Simulation summary

Na3Ag3Zn2NiO6 (space group P31m) was studied in PET-OMat-S (machine-learned potential), where its cell volume per atom equals 13.9 Å³ per atom.
Within PET-MAD-S 1.6 (machine-learned potential), HgCd3Se4 (space group R3m) is found to have a cell volume per atom of 29.1 Å³ per atom.
ordered In0.8Ga0.2P0.6As0.4 (space group #8) was studied in PET-MAD-S 1.6 (machine-learned potential), where its cell volume per atom equals 25.6 Å³ per atom.
Within r2SCAN meta-GGA, A15 Mo3Si (space group Pm-3n) (-3% uniaxial strain along [001]) is found to have a cell volume per atom of 14.4 Å³ per atom. In experiments on unstrained Mo3Si (Pm-3n), the volume is 14.61 Å³/atom (diffraction).
FeGa3 (space group P42/mnm) (+1.5% uniaxial strain along [100]) was studied in HSE06 hybrid DFT, where its cell volume per atom equals 15.6 Å³ per atom. In experiments on unstrained FeGa3 (P42/mnm), the volume is 16.12 Å³/atom (diffraction).
Within DFT (PBEsol), SrCaPt2Al6 (space group Amm2) is found to have a cell volume per atom of 19.9 Å³ per atom.
Within HSE06+D3, ordered Sr0.5Ca0.5Bi2O4 (space group #8) is found to have a cell volume per atom of 18.1 Å³ per atom.
the Ni-Au-Ag compound Ni4Au2Ag3 (space group #12) was studied in DFT (PBEsol), where its cell volume per atom equals 13.9 Å³ per atom.
Within HISS, gold nickel arsenide (Au5NiAs) (space group #123) (remark: doubtful: it relaxed to a cell whose proportions differ from the given one's by over 8%) is found to have a cell volume per atom of 17.6 Å³ per atom.
Within SevenNet-0 (machine-learned potential), the Fe-Pt-Ni compound FePtNi4 (space group #65) is found to have a cell volume per atom of 11.8 Å³ per atom.
Ta8Co (space group I4/mmm) (-1% biaxial strain in the (001) plane) was studied in SevenNet-l3i5 (machine-learned potential), where its cell volume per atom equals 17.3 Å³ per atom.
Within r2SCAN meta-GGA, the Zr-Ti-Sn-Pb compound Zr3Ti3Sn2Pb (space group #189) is found to have a cell volume per atom of 21.1 Å³ per atom.
Within HSE06 hybrid DFT, Ag2O6PV (space group #12) (+2% biaxial strain in the (100) plane) is found to have a cell volume per atom of 13.0 Å³ per atom. Measurements on unstrained Ag2O6PV (C2/m) find a volume of 12.33 Å³/atom (diffraction).
CdCu2Se2SiTe2 (space group #42) was studied in SG4, where its cell volume per atom equals 24.5 Å³ per atom.
Within HSE06 hybrid DFT, Pb2Hg2SeTe3 (space group P-4m2) is found to have a cell volume per atom of 39.4 Å³ per atom.
the Ru-Co-Ni compound Ru4CoNi3 (space group #44) (at 20 GPa) was studied in PET-OMat-S (machine-learned potential), where its cell volume per atom equals 11.6 Å³ per atom.
Within DFT (PBEsol), nickel aluminum germanide (Ni7AlGe2) (space group #139) (-0.75% biaxial strain in the (001) plane) is found to have a cell volume per atom of 12.1 Å³ per atom.
Within DFT (PBEsol), silver cadmium aluminum selenide (AgCd2AlSe4) (space group #8) (+3% uniaxial strain along [100]) is found to have a cell volume per atom of 26.3 Å³ per atom.
Within MACE-MPA-0 (machine-learned potential), the Cu-Pd-Ni-Al compound CuPdNi2Al2 (space group #38) is found to have a cell volume per atom of 12.7 Å³ per atom.
Within HSE06 hybrid DFT, ordered Mg0.5Zn0.375Cd0.125Se (space group #5) is found to have a cell volume per atom of 25.4 Å³ per atom.
Within r2SCAN meta-GGA, CaLaAuSSe2 (space group Cmcm) (at 2 GPa) is found to have a cell volume per atom of 24.1 Å³ per atom.
Lu2ZnNi2 (space group Immm) (-4.5% uniaxial strain along [100]) was studied in PET-OMat-S (machine-learned potential), where its cell volume per atom equals 17.4 Å³ per atom.
the In-Al compound InAl2 (space group #139) was studied in DFT-LDA, where its cell volume per atom equals 19.0 Å³ per atom.
SrCdCr2O8 (space group I-4m2) was studied in r2SCAN meta-GGA, where its cell volume per atom equals 14.2 Å³ per atom.
the Cr-Fe-Co compound Cr3FeCo4 (space group #139) (+3% biaxial strain in the (001) plane) was studied in PET-OMat-S (machine-learned potential), where its cell volume per atom equals 11.3 Å³ per atom.
SeS (space group P1) (at 1.5 GPa) was studied in rev-vdW-DF2 (remark: doubtful: it relaxed to a cell whose proportions differ from the given one's by over 8%), where its cell volume per atom equals 22.5 Å³ per atom.
Cu3AlTe4 (space group I-42m) was studied in PET-OMAD-S (machine-learned potential), where its cell volume per atom equals 25.7 Å³ per atom.
ordered Mg0.25Hg0.5Zn0.25Te (space group #160) (R3m order with 40% unlike pairs) was studied in HSE06 hybrid DFT, where its cell volume per atom equals 33.3 Å³ per atom.
Cs4RbKP2 (space group P-62m) was studied in DFT (PBEsol), where its cell volume per atom equals 40.9 Å³ per atom.
ordered Mg0.5Hg0.5SnSe2 (space group #74) (Imma order with 46% unlike pairs) was studied in r2SCAN meta-GGA, where its cell volume per atom equals 24.8 Å³ per atom.
Within DFT (PBEsol), lithium lanthanum silicide (Li2LaSi2) (space group #123) is found to have a cell volume per atom of 19.8 Å³ per atom.
Within DFT (PBEsol), rock-salt yttrium mononitride (-1.6% biaxial strain in the (110) plane) is found to have a cell volume per atom of 14.0 Å³ per atom. Experiment gives unstrained YN (Fm-3m) a volume of 14.65 Å³/atom (diffraction).